{"compound": "ordered Hf0.5Zr0.5O2", "space_group": "P-4m2", "system": "biaxially strained by +1% in the (001) plane", "method": "SevenNet-0 (machine-learned potential)", "atomic volume [Å³/atom]": 11.7}
{"compound": "Ru-Co compound RuCo", "space_group": "Cm", "system": "ε_[001] = -3%, uniaxial", "method": "PET-OMat-S (machine-learned potential)", "atomic volume [Å³/atom]": 12.1}
{"compound": "K2Ag2SeTe", "space_group": "P4mm", "method": "mBJ", "hole effective mass (harmonic mean over directions) [m_e]": 0.689}
{"compound": "α-quartz GeO2", "space_group": "P3221", "experiment": "band gap = 6.6 eV (hexagonal, quartz type)", "method": "PBE0", "calculated VBM–CBM gap [eV]": 6.10}
{"compound": "ordered PbHf0.5Ti0.5O3", "space_group": "P4mm", "method": "MACE-MPA-0 (machine-learned potential)", "atomic volume [Å³/atom]": 13.8}
{"compound": "potassium thallium bromide KTlBr2", "space_group": "P-3m1", "method": "SevenNet-l3i5 (machine-learned potential)", "lowest zone-centre optic mode frequency (negative when imaginary) [cm^-1]": 32.02}
{"compound": "scandium yttrium lutetium oxide Sc2YLuO6", "space_group": "P3m1", "method": "r2SCAN+rVV10", "remark": "doubtful: it includes the strain energy of another functional's geometry", "ΔHf [eV/atom]": -3.90}
{"compound": "ordered Ga0.2In0.8P0.8As0.2", "space_group": "R3m", "method": "GFN1-xTB (tight binding)", "bulk modulus B0 [GPa]": 66}
{"compound": "barium aluminum germanide BaAlGe", "space_group": "P-6m2", "method": "DFT (PBEsol)", "ΔHf [eV/atom]": -0.51}
{"compound": "AgPO3", "space_group": "R3m", "method": "WC", "ΔHf [eV/atom]": -1.19}
{"compound": "Ti2N2O", "space_group": "Cmc21", "method": "MACE-MPA-0 (machine-learned potential)", "bulk modulus B0 [GPa]": 70}
{"compound": "molybdenum selenide MoSe2", "system": "two-dimensional crystal, strained +1% along both in-plane axes", "method": "DFT (PBE)", "electron affinity (EA) [eV]": 4.01}
{"compound": "strontium cobalt arsenide SrCo2As2", "space_group": "I4/mmm", "experiment": "a = 3.955 Å (single crystal, single-crystal XRD)", "method": "DFT (PBEsol)", "unit cell dimension a [Å]": 3.911, "c-axis length [Å]": 11.47, "ρ_calc [g cm⁻³]": 6.723, "mean nearest-neighbor separation [Å]": 2.488, "shortest Co–neighbor distance in the first coordination shell [Å]": 2.305, "maximum first-shell bond length around cobalt [Å]": 2.305}
{"compound": "aluminum chloride AlCl3", "space_group": "C2/m", "system": "biaxially strained by +1.2% in the (001) plane", "experiment": "unstrained AlCl3 (C2/m): volume = 22.09 Å³/atom (diffraction)", "method": "PBE+D3(BJ)", "atomic volume [Å³/atom]": 22.9}
{"compound": "Sr-Ni-Ag compound SrNi2Ag3", "space_group": "P6/mmm", "system": "biaxially strained by -1% in the (0001) plane", "method": "DFT (PBEsol)", "relative change in the (0001) interplanar spacing [%]": 0.756}
{"compound": "niobium tungsten molybdenum sulfide NbWMo2S8", "space_group": "P-6m2", "system": "pressurized to 0.5 GPa", "method": "PBE+D3(BJ)", "dilatation ΔV/V [%]": -0.951}
{"compound": "sodium iodide NaI", "space_group": "Fm-3m", "experiment": "band gap = 5.9 eV (300 K, Tl-activated scintillator)", "method": "GW (G0W0 from PBE)", "calculated minimum direct band gap [eV]": 5.792}
{"compound": "ordered Si0.5Ge0.5", "space_group": "P3m1", "system": "biaxially strained by +2.4% in the (0001) plane", "method": "GFN1-xTB (tight binding)", "E(ε) − E(0) [meV atom⁻¹]": 12.49, "average in-plane normal stress (+ tensile, − compressive) [GPa]": 3.414}
{"compound": "Li-La-Ag compound LiLaAg2", "space_group": "P4/mmm", "system": "ε_[110] = -1.6%, uniaxial", "method": "DFT (PBE)", "atomic volume [Å³/atom]": 23.8}
{"compound": "tin oxide SnO", "system": "two-dimensional crystal", "method": "DFT (PBE)", "IP [eV]": 5.09}
{"compound": "Au-Ag-In compound AuAg12In3", "space_group": "Pmmm", "system": "ε_[010] = -0.8%, uniaxial", "method": "PET-OMAD-S (machine-learned potential)", "atomic volume [Å³/atom]": 17.4}
{"compound": "ordered Si3.5Ge1.5C2", "space_group": "Cm", "system": "+3% strain along the [001] axis, no transverse cell relaxation", "method": "DFT (PBE)", "mean nearest-neighbor separation [Å]": 2.038, "shortest Si–neighbor distance in the first coordination shell [Å]": 1.918, "maximum first-shell bond length around silicon [Å]": 2.056}
{"compound": "Mg3ZnF8", "space_group": "Cmmm", "method": "SevenNet-l3i5 (machine-learned potential)", "remark": "without LO-TO splitting", "maximum zone-center phonon frequency (no LO-TO splitting) [cm^-1]": 492}
{"compound": "LaThW2B8", "space_group": "Amm2", "system": "-1.5% biaxial strain in the (001) plane", "method": "DFT (PBEsol)", "average DOS within approximately ±0.4 eV of the Fermi level [states/eV per atom]": 0.224, "E(ε) − E(0) [meV atom⁻¹]": 8.720, "average in-plane normal stress (+ tensile, − compressive) [GPa]": -8.605}